First-principles data

At the HSE06 level, NbPt (space group P2/m) (on the lattice of NbCu) shows a lowest q = 0 optical phonon frequency ν$_{opt}$ (minus sign if imaginary) of 98.14 cm⁻¹.

According to HSE06, Na$_2$BrCl (space group P4/mmm, #123) (remark: doubtful: it includes the strain energy of another functional's geometry) has a formation energy referenced to the Fm$\bar{3}$m phases of NaBr and NaCl of 11.27 meV per atom.

According to r²SCAN, VRh$_2$Ni (space group P4/mmm, #123) (in the TiRh$_2$Ni lattice) (remark: doubtful; without LO-TO splitting) has a top zone-centre optical mode of 229 cm⁻¹.

According to PBEsol, In$_3$S (space group R$\bar{3}$m, #166) (in the In$_3$Se lattice) has a ρλ product along [001] of 13.01 10⁻¹⁶ Ω m².

According to GAM, Al7As4Sb3 (space group R3m) has a heat of formation of 0.29 eV per atom.

Measurements on unstrained CoSi (B20 cubic, P213) find a highest zone-centre phonon of 423.4 cm⁻¹ (single crystal, 40 K, inelastic neutron scattering). According to HSE12s, CsCl-type CoSi (space group Pm$\bar{3}$m, #221) (+1% uniaxial deformation along [001]) (remark: without LO-TO splitting) has a top zone-centre optical mode of 275 cm⁻¹.

According to r²SCAN, LaWN$_3$ (space group P2$_1$/m, #11) has a volume of 16.8 A^3/atom.

At the LDA level, SnGeSi2O8 (space group Immm) shows a directionally averaged hole effective mass (harmonic mean) of 1.282 m0.

According to LDA, Y$_2$ZnIn (space group Fm$\bar{3}$m, #225) (+1% equibiaxial strain in (110)) has a calculated energy band gap of 0.00 eV.

According to LDA, ScLaPt2Al2 (space group P-3m1) has a N(E) within ~0.2 eV of E$_F$ of 0.667 states/eV per atom.

According to r²SCAN+SOC, La$_2$Ir (space group Pnnm, #58) has a volume of 33.6 A^3/atom.

At the HSE06 level, MgAs$_2$ (space group P2$_1$/m, #11) shows a N(E) within ~0.2 eV of E$_F$ of 0.133 states/eV per atom.

According to rSCAN, CuAg (space group Fd$\bar{3}$m, #227) (in the PdAg lattice) (remark: doubtful) has a N(E) within ~0.2 eV of E$_F$ of 0.310 states/eV per atom.

According to HSE06, TiNbGeC (space group P6$_3$mc, #186) has a calculated energy band gap of 0.00 eV.

At the PET-OMat-S (machine-learned potential) level, CaCuNiP$_2$ (space group I$\bar{4}$m2, #119) shows a lowest q = 0 optical phonon frequency ν$_{opt}$ (minus sign if imaginary) of 107.5 cm⁻¹.

At the PBEsol+SOC level, FeB$_2$ (space group P6/mmm, #191) shows a N(E) within ~0.2 eV of E$_F$ of 0.655 states/eV per atom, a maximum site-projected spin moment of 0.595 μB and a magnitude of the largest atomic orbital magnetic moment of 0.018 μB.

According to PBEsol, CdB$_2$SiO$_6$ (space group R$\bar{3}$, #148) has a calculated direct band gap of 4.464 eV.

At the PBEsol level, Cs$_4$ZnP$_2$ (space group R$\bar{3}$m, #166) (-0.8% equibiaxial strain in (0001)) shows a volume of 40.4 A^3/atom.

At the r²SCAN level, Cu$_2$GaAlS$_4$ (space group I$\bar{4}$, #82) shows a volume of 18.5 A^3/atom.

At the HSE06 level, LiBa$_2$CuSb$_2$ (space group P$\bar{6}$m2, #187) shows a calculated energy band gap of 0.85 eV.

At the HSE06 level, monoclinic ZnWO$_4$ (-2% uniaxial deformation along [010]) shows a calculated energy band gap of 4.56 eV.

At the PET-OMAD-S (machine-learned potential) level, Ba$_2$SrSeO$_6$ (space group Fm$\bar{3}$m, #225) shows a polycrystalline longitudinal elastic wave velocity v$_l$ of 5.532 km/s, a shear sound speed (polycrystalline) of 3.033 km/s and a Θ$_D$ (elastic) of 412.7 K.

At the PBEsol level, Mg$_4$HgSeTe$_4$ (space group I$\bar{4}$, #82) shows a directionally averaged hole effective mass (harmonic mean) of 0.399 m0.

At the PBEsol level, InGa$_2$PAs$_2$ (space group I$\bar{4}$m2, #119) shows a volume of 23.5 A^3/atom.

According to PET-OMat-S (machine-learned potential), Ga3AlN2SbP (space group Cm) has a heat of formation of -0.12 eV per atom.

According to PBEsol, L12 CrNi$_3$ (+1% uniaxial deformation along [001]) has a total magnetic moment per atom of 0.54 Bohr magnetons per atom.

At the rVV10 level, SrPb2O2F2 (space group C2/m) shows a volume of 19.8 A^3/atom.

At the r²SCAN level, BaNi$_2$Al$_2$ (space group C2/m, #12) shows a volume of 21.6 A^3/atom.

As measured, unstrained FeCo2Ga (Fm-3m) has a band gap of 0 eV (metallic, no gap). According to PBEsol, Heusler FeCo$_2$Ga (+0.75% uniaxial deformation along [111]) has a calculated energy band gap of 0.00 eV.

At the PBEsol level, NaAgTe (space group P6$_3$/mmc, #194) shows a heat of formation of -0.49 eV per atom.

At the r²SCAN+D3(BJ) level, Ba2Sb2O2Te3 (space group C2/m) (remark: doubtful) shows an average ε$_∞$ of 12.20 and an orientationally averaged refractive index in the long-wavelength limit of 3.494.

According to MACE-MPA-0+D3(BJ) (machine-learned potential), Li2NaTa3O9 (space group P-3m1) has a lowest q = 0 optical phonon frequency ν$_{opt}$ (minus sign if imaginary) of -122.1 cm⁻¹.